First-principles data

Q: What does PET-OMat-S+D3(BJ) (machine-learned potential) give for rutile (O2Ti) (-2% (001) biaxial strain)?
A: The total energy per atom referenced to zero strain is 9.429 meV per atom and the average in-plane normal stress (+ tensile, − compressive) is -7.427 GPa.

Task: estimate the PBEsol result for kagome LuMn6Sn6 (P6/mmm) (spins alternating (0001) planes).
Answer: DOS near EF (about ±0.4 eV) 0.718 states/eV per atom and maximum spin magnetic moment on a single atom 2.495 Bohr magnetons
In experiments on LuMn6Sn6 (P6/mmm), the ordered moment is 2.15 μB (for Mn, roughly, at 2 K, by neutron diffraction).

Q: What does PBE give for Mg5STe4 (R3m, No. 160)?
A: The directionally averaged hole effective mass (harmonic mean) is 0.477 m_0.

Q: What does PBEsol give for F2Fe2OS2Sr2 (I4/mmm, No. 139)?
A: The volume is 15.3 Å^3/atom.
Measurements on F2Fe2OS2Sr2 (I4/mmm) find a volume of 16.32 Å³/atom (293 K, diffraction).

Task: estimate the GFN1-xTB (tight binding) result for S8Ti3Zr (C222, No. 21).
Answer: lowest optical phonon frequency at Γ (imaginary shown as negative) -39.05 1/cm

Q: What does LDA give for O6TiY3 (P-62m, No. 189) (+0.75% (0001) biaxial strain)?
A: The net magnetic moment μ is 0.07 Bohr magnetons per atom.

Task: estimate the PBE result for Ba2Sn2O5S (Pmmm).
Answer: volume 16.7 Å^3/atom

Task: estimate the PBEsol result for Au3La (P4/mmm, No. 123).
Answer: bulk elastic modulus 106 GPa

Task: estimate the MEAM (force field) result for L10 CoNi (P4/mmm, No. 123).
Answer: volume 11.0 Å^3/atom

Q: What does HSE06 give for MoS8V2W (P-6m2, No. 187)?
A: The net magnetic moment μ is 0.17 Bohr magnetons per atom.

Q: What does LDA give for PtS2 (Pa-3, No. 205)?
A: The ΔHf is -0.35 eV atom⁻¹.
Experiment gives PtS2 (P-3m1) a formation enthalpy of -108.8 kJ/mol.

Q: What does non-SCC DFTB+LJ (tight binding) give for a two-dimensional (2D) nanosheet of MoS2 (uniaxial strain of +1% parallel to the shortest primitive vector) (remark: without LO-TO splitting)?
A: The top zone-centre optical mode is 724 1/cm.

Q: What does r²SCAN give for SrPbTi2O6 (P4/mmm)?
A: The lattice parameter along the a axis is 3.925 angstrom, the c is 7.858 angstrom, the crystal density is 6.673 g/cm³, the average nearest-neighbor distance ⟨dNN⟩ is 2.121 angstrom, the shortest Pb–neighbor distance in the first coordination shell is 2.776 angstrom and the maximum distance from Pb to its first-shell neighbors is 2.803 angstrom.

Task: estimate the r²SCAN result for Ge3O8Zr (Cmmm, No. 65).
Answer: ΔHf -2.20 eV atom⁻¹

Task: estimate the GW (G₀W₀@PBE) result for orthorhombic GeS (Pnma) (-1% uniaxial strain along [001]).
Answer: computed smallest direct gap 1.511 eV
When unstrained GeS (Pnma) is measured, the smallest direct gap is 1.59 eV (single crystal, 295 K, photoreflectance).

Task: estimate the PBEsol+D3(BJ) result for NaInH4 (R-3m).
Answer: volume 10.6 Å^3/atom

Task: estimate the r²SCAN result for Si7Sn (P3m1, No. 156) (at the lattice parameters of GeSi7).
Answer: average nearest-neighbor distance ⟨dNN⟩ 2.336 angstrom and mean distance between the tin site and the 4 closest atoms 2.476 angstrom

Q: What does PBEsol give for antiperovskite Mn3GaC (Pm-3m) (no spin)?
A: The lattice parameter along the a axis is 3.738 angstrom, the crystal density is 7.837 g/cm³ and the average nearest-neighbor distance ⟨dNN⟩ is 2.024 angstrom.
When Mn3GaC (cubic perovskite, Pm-3m) is measured, a = 3.898 Å (X-ray diffraction).

Task: estimate the WC result for MoRu5 (P-3m1, No. 164).
Answer: volume 13.8 Å^3/atom

Task: estimate the PET-OMat-S (machine-learned potential) result for L10 PdZn (P4/mmm, No. 123).
Answer: bulk elastic modulus 139 GPa

Q: What does PET-OMat-S (machine-learned potential) give for Co3RuSi8 (Cmmm, No. 65)?
A: The Hill shear modulus is 56.96 GPa and the Young's modulus E in the Hill approximation is 153.4 GPa.

Q: What does r2SCAN+rVV10 give for HgPbS2 (P3m1, No. 156)?
A: The me* is 0.21 m_0.

Q: What does r²SCAN give for As2Bi3GaIn4 (I-4m2, No. 119) (at the lattice parameters of In4GaAs2Sb3)?
A: The computed VBM–CBM gap is 0.00 eV.

Q: What does PET-OMat-S (machine-learned potential) give for BCRu (P6_3mc, No. 186) (remark: without LO-TO splitting)?
A: The top zone-centre optical mode is 820 1/cm.